Calculated properties

crystal & space group & case & experiment & functional & result \\
\hline
clausthalite (PbSe) & - & uniaxially strained by -3.6% along [111] & unstrained PbSe (Fm-3m): volume = 28.71 Å³/atom (diffraction) & rSCAN & cell volume per atom 29 Å^3/atom \\
Co$_{2}$WTa$_{3}$ & Fmm2, #42 & +1.5% isotropic strain within the (001) plane & - & EAM (force field) & wavenumber of the lowest-lying optical phonon at the Brillouin zone centre (negative if imaginary) 76.49 1/cm \\
ordered GaAs$_{0.25}$P$_{0.75}$ & I$\bar{4}$2m, #121 & - & - & r2SCAN & wavenumber of the lowest-lying optical phonon at the Brillouin zone centre (negative if imaginary) 100.1 1/cm \\
HfTiC & Pmn21 & - & - & PBEsol & near-Fermi-level density of states (DOS, window half-width ≈ 0.2 eV) 0.646 states/eV per atom; polycrystalline shear modulus in the Voigt-Reuss-Hill approximation 103.7 GPa; modulus of elasticity (Hill average) 262.1 GPa; unscreened plasma energy averaged over polarisation directions 3.632 eV; product of resistivity and electron mean free path, averaged over directions 13.20 10⁻¹⁶ Ω m²; ν$_{VRH}$ 0.264 \\
Sr3Sc2O6 & I4/mmm & - & - & r²SCAN+rVV10 & orientationally averaged effective hole mass (harmonic average) 1.289 m0 \\
ordered Mg$_{0.75}$Zn$_{0.25}$S$_{0.75}$Te$_{0.25}$ & R3m, #160 & - & - & HISS & cell volume per atom 24 Å^3/atom \\
Zn$_{5}$MgS$_{3}$Se$_{3}$ & P3m1, #156 & - & - & WC & ΔH$_{f}$ -0.8 eV/atom \\
PtCu$_{2}$Ni & P4/mmm, #123 & - & - & EAM (force field) & polycrystalline shear modulus in the Voigt-Reuss-Hill approximation 58.96 GPa; modulus of elasticity (Hill average) 159.5 GPa; elastic modulus C$_{11}$ 229.3 GPa; elastic modulus C$_{12}$ 172.0 GPa; elastic modulus C$_{13}$ 154.8 GPa; elastic modulus C$_{33}$ 208.1 GPa \\